Computed values

| formula | space group | system | measured | theory | remark | result |
|---|---|---|---|---|---|---|
| NbOsAs | F-43m | - | - | r²SCAN | - | formation energy -0.42 eV/atom |
| AuSbTe | P213 | - | - | r²SCAN | - | D_calc 9.17 g/cm^3; cohesive energy Ec 2.80 eV/atom; D(EF) 0.515 per eV per atom |
| Li2BeO2 | Pna21 | - | - | an optimally tuned hybrid | - | calculated band gap 9.60 eV |
| Ga3IrNi2 | P-3m1 | - | - | r²SCAN | - | V/N 12.7 Å³/atom |
| Zr24Au10C12PS | P21/m | compare: elements | - | RPBE | - | RPBE equilibrium volume 17.22 Å³/atom; energy of formation E_f at the RPBE level -0.735 eV/atom; largest magnetic moment on any atom in GGA-RPBE 0.00 Bohr magnetons |
| MgAl2Se4 | I-4 | - | - | r²SCAN+rVV10 | - | D_calc 3.72 g/cm^3; E_compound − E_competing phases -20 meV atom⁻¹; cohesive energy Ec 4.02 eV/atom |
| Mg4Fe7Cr(SO4)8F8 | P-1 | - | - | r²SCAN+U | - | bulk modulus B 70 GPa |
| (001)-oriented γ-V2Cu2O7 surface | - | - | - | r²SCAN+U+rVV10 | - | E_surf 0.33 J/m² |
| CdCa2F6 | P-62m | - | - | r²SCAN+rVV10 | - | V/N 11.8 Å³/atom |
| Cu2La2SrO7 | I4/mmm | - | - | r²SCAN | - | D_calc 6.68 g/cm^3; E_compound − E_competing phases 13 meV atom⁻¹; cohesive energy Ec 5.50 eV/atom |
| Ta4Mg3O12F2 | P21/c | - | - | r²SCAN | - | calculated band gap 3.97 eV |
| Ir3Si4 | Pnma | - | - | r²SCAN | - | V/N 14.5 Å³/atom |
| (210)-oriented CdPbBr4 surface | P212121 | - | - | r²SCAN+rVV10 | - | E_surf 0.24 J/m² |
| TiBa2O4 | I4/mmm | - | TiBa2O4 (P21/c): volume 17.61 Å³/atom (diffraction) | r²SCAN+rVV10 | - | V/N 15.1 Å³/atom |
| CsSbSe2 | C2/m | spin polarization neglected | CsSbSe2 (P21/c): volume 35.65 Å³/atom (diffraction) | r²SCAN | - | V/N 39.9 Å³/atom |
| ordered MgSe0.5S0.5 | P-6m2 | - | - | evGW0 | - | calculated band gap 4.64 eV |
| Al3Pd17Fe10 | Cmm2 | - | - | r²SCAN | the magnetic order is undecided | total magnetic moment per atom 0.00 Bohr magnetons per atom |
| (310)-oriented Gd3K3O5NH surface | Cmc21 | - | - | r²SCAN | - | E_surf 0.73 J/m² |
| Ta2SrO6 | P4/m | - | Ta2SrO6 (Pnma): volume 13.12 Å³/atom (diffraction) | r²SCAN | - | V/N 13.5 Å³/atom |
| SnTi2HfC2Sb | P21/m | - | - | r²SCAN | - | D_calc 7.78 g/cm^3; E_compound − E_competing phases 67 meV atom⁻¹; cohesive energy Ec 5.97 eV/atom; D(EF) 0.34 per eV per atom |
| Ga6PtK | P4/mmm | - | - | r²SCAN+rVV10 | - | V/N 19.5 Å³/atom |
| (105)-oriented AlRe4Ta3 surface | I4/mmm | - | - | r²SCAN | - | workfunction 4.01 eV |
| HfGe7O16 | P2 | - | - | r²SCAN | - | total magnetic moment per atom 0.00 Bohr magnetons per atom |
| ReHfN3 | Cmcm | - | - | r²SCAN | - | V/N 10.4 Å³/atom |